Computed values

## rock-salt NaBr (space group Fm-3m), +3% uniaxial strain along [001], other dimensions held
PBE results
total (electronic + ionic) dielectric constant: 8
lab value: unstrained NaBr (Fm-3m): static permittivity 6.28 (tabulated)

## tetragonal ZnGaAlSe4 (space group I-4), pressure: 2 GPa
r2SCAN results
total (electronic + ionic) dielectric constant: 9

## alpha-PbO2-type tin dioxide, biaxial ε∥ = +1%, (010) plane
PBEsol results
remark: doubtful
total (electronic + ionic) dielectric constant: 13
lab value: unstrained SnO2 (P42/mnm): static permittivity 9 (ceramic)

## orthorhombic Ba2TiSnO6 (space group Amm2), uniaxially strained by +2.4% along [100]
PBEsol results
total (electronic + ionic) dielectric constant: 35

## CsCl-type CsBr (space group Pm-3m), -1.2% biaxial strain in the (110) plane
PBEsol results
total (electronic + ionic) dielectric constant: 8
lab value: unstrained CsBr (CsCl type, Pm-3m): static permittivity 6.66

## orthorhombic ordered Ge0.5Si0.5O2 (space group Cmmm), uniaxially strained by -2.4% along [001]
PBEsol results
total (electronic + ionic) dielectric constant: 12

## tetragonal strontium gallium tantalate (space group I4/m)
PBEsol results
total (electronic + ionic) dielectric constant: 27
lab value: Sr2GaTaO6 (phase not stated): static permittivity 27 (ceramic, microwave frequency)

## orthorhombic lead fluoride
PBEsol results
total (electronic + ionic) dielectric constant: 38
lab value: PbF2 (phase not stated): static permittivity 26.3 (298 K)

## zinc-blende scandium phosphide
PBEsol results
total (electronic + ionic) dielectric constant: 13

## trigonal ordered Sc0.25Al0.75N (space group P3m1)
PBE results
total (electronic + ionic) dielectric constant: 10
lab value: Sc0.25Al0.75N (alloy, wurtzite, P63mc): static permittivity 22 (film, along c, 300 K, capacitance-voltage)

## Ge3SiO8 (space group P2/m)
PBEsol results
total (electronic + ionic) dielectric constant: 13

## GaAl4P4As (space group R3m), at 6 GPa
PBEsol results
total (electronic + ionic) dielectric constant: 11

## wurtzite boron arsenide (space group P63mc)
PBEsol results
total (electronic + ionic) dielectric constant: 10

## w-BN (space group P63mc), +1.5% biaxial strain in the (0001) plane, other dimensions held
PBEsol results
total (electronic + ionic) dielectric constant: 7
lab value: unstrained BN (phase not stated): static permittivity 4.2 (ceramic, 298 K, at 1 MHz)

## 2H-tin disulfide (space group P-3m1), uniaxially strained by -3% along [11-20]
PBE+D3(BJ) results
total (electronic + ionic) dielectric constant: 15
lab value: unstrained SnS2 (P-3m1): static permittivity 17.8 (in the basal plane)

## Lu2O2Se (space group P-3m1)
PBEsol results
total (electronic + ionic) dielectric constant: 14

## trigonal ordered Sc0.25Ga0.5Al0.25N (space group P3m1), pressure: 4 GPa
PBE results
total (electronic + ionic) dielectric constant: 11

## rhombohedral ordered Sc0.5Al0.5N (space group R3m), +1.5% biaxial strain parallel to (10-10), zero out-of-plane strain
PBEsol results
total (electronic + ionic) dielectric constant: 12

## tetragonal lithium nitride hydride (space group I41/a), biaxial ε∥ = -2%, (100) plane
PBEsol results
total (electronic + ionic) dielectric constant: 11

## ZrSiC2 (space group P63mc)
PBE results
remark: doubtful
total (electronic + ionic) dielectric constant: 23

## cubic Ba2ZrPbO6 (space group Fm-3m), biaxial ε∥ = -2%, (111) plane
PBEsol results
total (electronic + ionic) dielectric constant: 44

## orthorhombic GeZrO4 (space group Cmmm), uniaxially strained by -1% along [010]
PBEsol results
total (electronic + ionic) dielectric constant: 24

## MgZnO2 (space group Pmc21), +3% uniaxial strain along [100]
r2SCAN results
total (electronic + ionic) dielectric constant: 7

## cubic strontium titanate (space group Pm-3m)
LDA results
remark: doubtful
total (electronic + ionic) dielectric constant: 618
lab value: static permittivity 320 (bulk, paraelectric)

## zinc-blende gallium nitride
PBEsol results
total (electronic + ionic) dielectric constant: 11
lab value: static permittivity 9.4 (zincblende, 300 K)

## monoclinic ScGa4AlN6 (space group Cm)
PBE results
total (electronic + ionic) dielectric constant: 11

## tetragonal ordered Hf0.5Zr0.5O2 (space group I41/a), biaxial ε∥ = +1.5%, (001) plane
PBEsol results
total (electronic + ionic) dielectric constant: 129
lab value: Hf0.5Zr0.5O2 (alloy): static permittivity 61 (10 nm film, 1 kHz, zero bias, oxygen-deficient (0.1 s ozone dose), mixed orthorhombic/tetragonal, small-signal capacitance)

## trigonal GaAl5N6 (space group P31m), biaxial ε∥ = -1%, (11-20) plane
PBE results
total (electronic + ionic) dielectric constant: 9

## rhombohedral LuAP (space group R3c)
PBE results
total (electronic + ionic) dielectric constant: 16
lab value: LuAlO3 (orthorhombic, Pnma): static permittivity 12 (film, accumulation capacitance)

## delafossite copper aluminum oxide (space group R-3m), biaxial ε∥ = -2.4%, (0001) plane
PBE results
total (electronic + ionic) dielectric constant: 10
lab value: unstrained CuAlO2 (R-3m): static permittivity 9.3 (single crystal, in the basal plane, infrared reflectance and fringe fit)

## cubic zirconia (space group Fm-3m), pressure: 6 GPa
PBE results
total (electronic + ionic) dielectric constant: 40
lab value: ZrO2 (cubic, Fm-3m) at ambient pressure: static permittivity 29.3

## matlockite-type lanthanum oxychloride, +3% biaxial strain parallel to (001), zero out-of-plane strain
PBE results
total (electronic + ionic) dielectric constant: 27
lab value: LaOCl (P4/nmm): static permittivity 10.8 (nanostructure, along c)